{"formula": "W6PtRh", "sg": "P4/mmm, no. 123", "case": "[001] axis strained uniaxially by -2%", "xc": "DFT (r2SCAN)", "mean transverse strain [%]": 0.896}
{"formula": "SnMoS2Se2", "sg": "Pm", "case": "at 4 GPa", "xc": "r²SCAN+SOC", "remark": "doubtful: the average over energy may be far from the value at the Fermi level itself, and can even change the other way", "density of states within about 0.2 eV of the Fermi level [states/eV per atom]": 0.340}
{"formula": "Fe5Co2Pt", "sg": "R3m, no. 160", "case": "biaxially strained by +1.5% in the (0001) plane", "xc": "DFT (PBEsol)", "lattice constant a [Å]": 4.098, "lattice constant c [Å]": 19.71, "density [g/cm³]": 10.29, "mean distance to the nearest neighbour [Å]": 2.391, "shortest distance from Pt to its first shell of neighbours [Å]": 2.531, "longest distance from Pt to its first shell of neighbours [Å]": 2.885}
{"formula": "C2H7N3S2", "sg": "P-1", "case": "at 2 GPa", "xc": "SOGGA", "remark": "doubtful", "hole mass (harmonic mean over directions) [m_e]": 3.517}
{"formula": "ordered Si2.5Ge1.5C", "sg": "Cm, no. 8", "case": "at 6 GPa", "xc": "SOGGA", "density of states within about 0.2 eV of the Fermi level [states/eV per atom]": 0.081}
{"formula": "Nb2AlC MAX phase", "sg": "P63/mmc", "xc": "hybrid DFT (HSE06)", "bulk modulus [GPa]": 184, "experiment": "bulk modulus 208 GPa (anvil cell compression)"}
{"formula": "14H-SiC", "xc": "hybrid DFT (HSE06)", "lattice constant a [Å]": 3.074, "lattice constant c [Å]": 35.18, "density [g/cm³]": 3.238, "mean distance to the nearest neighbour [Å]": 1.882, "experiment": "a = 3.08, c = 35.277 Å (diffraction); SiC (α (mainly 6H), P63mc): density 3216 kg/m³, or 3.216 g/cm³ (ceramic, hot-pressed, Al-based sintering aid)"}
{"formula": "Y2Pt3PdSn2", "sg": "P3m1", "xc": "hybrid DFT (HSE06)", "computed band gap [eV]": 0.00}
{"formula": "Tl2CoSnTe4", "sg": "I-42m", "xc": "DFT (r2SCAN)", "largest spin moment on one atom [μB]": 2.351}
{"formula": "Na2Ni5Ge4O14", "sg": "P-1", "xc": "DFT (r2SCAN)", "largest spin moment on one atom [μB]": 1.710}
{"formula": "AgCu6Ge", "sg": "P-6m2", "xc": "SevenNet-l3i5 (machine-learned potential)", "remark": "without LO-TO splitting", "highest zone-center phonon frequency [cm⁻¹]": 228}
{"formula": "wurtzite ZnTe", "case": "[11-20] axis strained uniaxially by +1%", "xc": "hybrid DFT (HSE06)", "volume [Å³ per atom]": 29.1, "experiment": "unstrained ZnTe (P63mc): volume 27.59 Å³/atom (diffraction)"}
{"formula": "ordered Cs0.75Na0.25Te", "sg": "Immm, no. 71", "case": "[001] axis strained uniaxially by -1.6%", "xc": "hybrid DFT (HSE06)", "computed smallest direct gap [eV]": 1.562, "energy relative to the unstrained cell [meV/atom]": 0.897, "uniaxial stress, positive in tension [GPa]": -0.338}
{"formula": "Rb2MnF6", "sg": "P6_3mc, no. 186", "case": "in the ferromagnetic phase", "xc": "DFT (PBEsol)", "volume [Å³ per atom]": 16.2, "experiment": "Rb2MnF6 (P63mc): volume 15.67 Å³/atom (diffraction)"}
{"formula": "thortveitite-type Sc2Si2O7", "xc": "hybrid DFT (HSE06)", "volume [Å³ per atom]": 11.5, "experiment": "volume 11.47 Å³/atom (diffraction)"}
{"formula": "Ti3Ta2AlC2", "sg": "P3m1, no. 156", "case": "cell parameters taken from Zr3Ta2AlC2", "xc": "DFT (LDA)", "density of states within about 0.2 eV of the Fermi level [states/eV per atom]": 0.900, "largest spin moment on one atom [μB]": 0.000}